First-principles data

compound  symmetry  system  functional  remark  result  experiment
BaBi2HfO6  R3  +2.25% shear strain between [0001] and [1-100]  HSE06 hybrid DFT  doubtful  conduction-band effective mass 0.99 m_0  -
MnSO4  Cmcm  -3.6% biaxial strain in the (001) plane  PBEsol+U  -  largest single-site spin moment (m_max) 4.699 μB  unstrained MnSO4 (Cmcm): ordered moment = 4.8 μB (for Mn, 4.2 K, neutron powder diffraction)
NbWNi2Rh2  Imm2  -  DFT (PBEsol)  -  mean atomic volume 13.5 A^3/atom  -
SrPdF5  Immm  -  DFT-LDA  doubtful: it includes the strain energy of another functional's geometry  E_form -2.66 eV atom⁻¹  -
Cu7Si2  #164  P = 6 GPa  HSE06 hybrid DFT  -  electronic density of states near the Fermi level (within about 0.2 eV) 0.177 states/eV per atom  -
ordered TiSe0.75Te1.25  -  nanosheet, lattice fixed to that of Zr4Se3Te5  r2SCAN meta-GGA  doubtful  CBM depth below vacuum 5.04 eV  -
PbHgTe2  #12  biaxially strained by -2.4% in the (010) plane  r2SCAN meta-GGA  -  a-axis length 7.478 Å; lattice parameter b 14.13 Å; c 7.488 Å; theoretical density 8.778 g cm⁻³; ⟨d_NN⟩ 2.967 Å; min. Te–1NN distance 2.905 Å  -
EuCo4Sb3  #123  -  DFT (PBEsol)  -  magnetic moment per atom 0.90 μB per atom  -
La2Ni3MnPb4  #115  -  r2SCAN meta-GGA  not the ground state  theoretical density 9.874 g cm⁻³; ⟨d_NN⟩ 2.790 Å; a-axis length 4.583 Å; c 10.71 Å; mean first-shell distance at the Pb site 2.670 Å  -
Lu5Sb3S  #193  -  DFT (PBEsol)  -  E_form -1.19 eV atom⁻¹  -
CrP2Se6  R3  +1.5% biaxial strain in the (0001) plane  rev-vdW-DF2  -  magnetic moment per atom 0.22 μB per atom  -
ordered GaSe0.75S0.25  #186  P = 1.5 GPa  r2SCAN+D3(BJ)  -  directional harmonic mean hole mass ⟨1/m_h*⟩⁻¹ 0.311 m_0  -
MoP2  #36  +0.75% uniaxial deformation along [100]  r2SCAN meta-GGA  -  electronic density of states near the Fermi level (within about 0.2 eV) 0.165 states/eV per atom; E_strained − E_unstrained 0.706 meV atom⁻¹; uniaxial stress (tension positive) 2.025 GPa  -
Mg5ZnSe5Te  #143  -  PET-OMat-S (machine-learned potential)  -  wavenumber of the lowest-lying optical phonon at the Brillouin zone centre (negative if imaginary) 51.45 cm⁻¹  -
Pd2Rh2Cu  Cmcm  -  HSE06 hybrid DFT  -  mean atomic volume 13.8 A^3/atom  -
PbSn4MgSe6  #10  -  PET-OMat-S (machine-learned potential)  -  E_form -0.56 eV atom⁻¹  -
Rb2PbSb2  #72  -  r2SCAN meta-GGA  doubtful  directional harmonic mean hole mass ⟨1/m_h*⟩⁻¹ 1.050 m_0  -
YS2  #136  -  SCAN  doubtful: it includes the strain energy of another functional's geometry  E_form -1.56 eV atom⁻¹  -
IrNi4  #139  -  HSE12s  -  electronic density of states near the Fermi level (within about 0.2 eV) 0.454 states/eV per atom; spin polarization near the Fermi level -30.33 %; largest single-site spin moment (m_max) 1.279 μB  -
Ba2AuP  #160  -  HSE06 hybrid DFT  -  conduction-band effective mass 0.43 m_0  -
Ca5MgSe6  #189  -  B3LYP  -  calculated band gap 3.61 eV  -
BaPd2O4  #11  -  MACE-MPA-0 (machine-learned potential)  -  compression modulus 68 GPa  -
CuBSSe  #9  -  PET-OMAD-S (machine-learned potential)  -  Voigt–Reuss–Hill shear modulus 56.05 GPa; Hill-averaged Young's modulus 143.5 GPa; ν (Hill average) 0.280; longitudinal sound speed in the polycrystalline material 5.991 km/s; isotropic aggregate V_S 3.313 km/s; θ_D from elastic constants 444.9 K  -
Pd4Ag5  #71  -  EAM (force field)  -  Voigt–Reuss–Hill shear modulus 38.42 GPa; Hill-averaged Young's modulus 105.2 GPa; ν (Hill average) 0.369; longitudinal sound speed in the polycrystalline material 4.065 km/s; isotropic aggregate V_S 1.850 km/s; θ_D from elastic constants 247.1 K  -